First-principles data

Q: What does vdW-DF-cx give for Mg3Ca in P6_3/mmc?
A: The atomic volume is 27 Å³ per atom.

Task: estimate the WC result for TaRu5Al4 in P4/mmm.
Answer: atomic volume 14 Å³ per atom

Q: What does r2SCAN meta-GGA give for TiW2 in Fd-3m?
A: The atomic volume is 17 Å³ per atom.

Q: What does PET-OMat-S (machine-learned potential) give for w-BN in P63mc?
A: The atomic volume is 6 Å³ per atom.
Experimentally, BN (F-43m) has a volume of 5.91 Å³/atom (diffraction).

Q: What does DFT (PBEsol) give for AuGeAs2 in C2/m?
A: The atomic volume is 20 Å³ per atom.

Q: What does r2SCAN meta-GGA give for Ga5N4P in Imm2?
A: The atomic volume is 13 Å³ per atom.

Task: estimate the DFT (PBEsol) result for GaAl2P2N in Imm2.
Answer: atomic volume 17 Å³ per atom

Task: estimate the WC result for Hf2MoPt in Fm-3m.
Answer: atomic volume 18 Å³ per atom

Task: estimate the HSE03 result for Hf2Zn2Sn in Cmmm.
Answer: atomic volume 19 Å³ per atom

Q: What does SevenNet-0 (machine-learned potential) give for PbCrF6 in R-3 (remark: doubtful: it relaxed to a cell whose proportions differ from the given one's by over 8%)?
A: The atomic volume is 18 Å³ per atom.

Task: estimate the PET-OMat-S (machine-learned potential) result for Ta2Pb in I4/mmm.
Answer: atomic volume 20 Å³ per atom

Q: What does PET-OMat-S (machine-learned potential) give for InGa3BAs5 in R3m?
A: The atomic volume is 23 Å³ per atom.